Simulation summary

PBEsol predicts that Al2B3N5 (I-4m2) has a C33 of 578.3 GPa, a C44 of 217.6 GPa, a Voigt-Reuss-Hill Poisson ratio ν_VRH of 0.213, a HV (empirical estimate) of 31.24 GPa, a speed of sound (longitudinal, polycrystalline) of 12.84 km s⁻¹ and a polycrystalline shear wave velocity of 7.755 km s⁻¹.
HSE06 gives Ba2ScBiSn2O9 (Cmmm) (at the lattice parameters of Ba2ScBiPb2O9) a calculated band gap Eg of 3.05 eV.
r2SCAN gives Ag3PS4 (Pmn21) (sheared by +4.5% between the [001] and [010] axes) an electron effective mass of 0.25 m0.
r²SCAN+rVV10 predicts that Pb5SiC4 (R3m) has a calculated density of 9.707 g/cm³, an average nearest-neighbor distance ⟨dNN⟩ of 2.276 Å, a length of lattice vector a of 3.173 Å, a lattice constant c of 65.48 Å and an average distance from the Pb site to its first coordination shell of 3.199 Å.
PBEsol predicts that Mg2NaAlSe4 (I-42m) (at the lattice parameters of Mg2AgAlSe4) has a shear modulus (VRH average) of 10.67 GPa, a Hill Young's modulus EH of 30.00 GPa, a C11 of 63.60 GPa, a C12 of 49.43 GPa and a C13 of 49.27 GPa.
PBEsol predicts that CdSiAsP (I212121) has an enthalpy of formation of -0.14 eV per atom.
r2SCAN predicts that MnFe3B4 (Cm) has a calculated density of 6.752 g/cm³ and an average nearest-neighbor distance ⟨dNN⟩ of 1.968 Å.
r²SCAN+D3(BJ) predicts that SrPbCl6 (R-3m) (remark: doubtful) has a hole eff. mass (directional harmonic avg.) of 0.889 m0.
AM05 gives Co2PtNi3 (P3m1) an average DOS within approximately ±0.2 eV of the Fermi level of 1.249 states/eV per atom, a degree of spin polarisation around EF of -72.72 % and a largest on-site spin moment of 1.752 Bohr magnetons.
r2SCAN gives tetragonal TiRh (uniaxial [001] strain of -1.5%) a calculated band gap Eg of 0.00 eV. Experiment gives unstrained TiRh (phase not stated) a band gap of 0 eV (a metal, no gap).
r2SCAN gives SrVF6 (R-3m) (FM state) a largest on-site spin moment of 0.964 Bohr magnetons.
MS2 predicts that double perovskite Sr2CoNbO6 (Fm-3m) (remark: doubtful: it includes the strain energy of another functional's geometry) has an enthalpy of formation of -2.66 eV per atom.
rSCAN gives K2PtBr6 (P4/mnc) a mean atomic volume of 30.7 A^3/atom. In the lab, K2PtBr6 (Fm-3m) shows a volume of 30.80 Å³/atom (diffraction).
MACE-MPA-0 (machine-learned potential) gives HfPdAgAl (F-43m) (remark: without LO-TO splitting) an ω_max(Γ) of 217 cm-1.
r2SCAN gives ReOF4 (C2/c) a net magnetic moment μ of 0.17 Bohr magnetons per atom.
HSE06 gives UPt4B (P6/mmm) ((11-20) plane strained biaxially by +0.5%) (remark: doubtful: the cells may be in different spin or electronic states, so their differences needn't come from the stated change) an average DOS within approximately ±0.4 eV of the Fermi level of 0.328 states/eV per atom, a degree of spin polarisation around EF of 15.60 %, a largest on-site spin moment of 2.095 Bohr magnetons and an elastic strain energy of -5.771 meV/atom.
PBEsol predicts that Hf2PdNi3Al2 (P3m1) has an enthalpy of formation of -0.70 eV per atom.
optB88-vdW gives Cu4Sb4Se3STe4 (Pm) a calculated band gap Eg of 0.39 eV.
LDA gives FeBr3 (R-3) a net magnetic moment μ of 0.00 Bohr magnetons per atom.
AM05 predicts that Ta3Pd (Pm-3n) has an average DOS within approximately ±0.2 eV of the Fermi level of 1.050 states/eV per atom.
PET-OMAD-S+D3(BJ) (machine-learned potential) predicts that Hg2SnSiP4 (I-4) (at the lattice parameters of Hg2GeSiP4) has a bulk elastic modulus of 108 GPa.
WC predicts that RbInP (C2/m) has a calculated direct band gap of 0.896 eV.
PET-OMat-S+D3(BJ) (machine-learned potential) predicts that Sn4TiS4Se6 (P3m1) has a bulk elastic modulus of 37 GPa.
r2SCAN predicts that Pb3Sn2BeTe6 (C2/m) has an electron effective mass of 0.17 m0.
PBEsol gives rhombohedral double perovskite Ba2BiTaO6 a structural energy difference relative to the Fm-3m form of -24.55 meV/atom.
PBEsol+DMFT predicts that ScNbInC (P-3m1) has a highest long-lived on-site d-electron moment in the paramagnetic (PM) phase of 0.107 Bohr magnetons, a max. d-shell μ_inst of 1.702 Bohr magnetons and a quasiparticle mass enhancement of 1.050.
LDA (VWN) predicts that WAs (I41md) has an average DOS within approximately ±0.2 eV of the Fermi level of 0.653 states/eV per atom and a mean magnitude of the group velocity on the Fermi surface of 3.959 10⁵ m/s.
MACE-MPA-0 (machine-learned potential) gives TiCo2Sn (P4/mmm) (+1% biaxial strain in the (001) plane) an elastic strain energy of 2.305 meV/atom and a direction-averaged in-plane stress σip (positive for tension) of 2.613 GPa.
r2SCAN gives Co2WSi3 (P-4m2) (+0.8% biaxial strain in the (001) plane) a mean atomic volume of 13.5 A^3/atom.
r2SCAN gives NbWB2 (Amm2) (remark: doubtful) a mean magnitude of the group velocity on the Fermi surface of 6.165 10⁵ m/s.
HSE06 predicts that RaCr2Bi2 (I4/mmm) (P = 1.5 GPa) has a calculated band gap Eg of 0.00 eV.
r2SCAN predicts that YGe3O6H3 (R3m) has an enthalpy of formation of -1.51 eV per atom.